First-principles data

Calculations on Ruddlesden-Popper barium orthostannate with GGA-PBE yield a volume of 17.5 Å³/atom. In experiments on it, the volume is 16.17 Å³/atom (diffraction).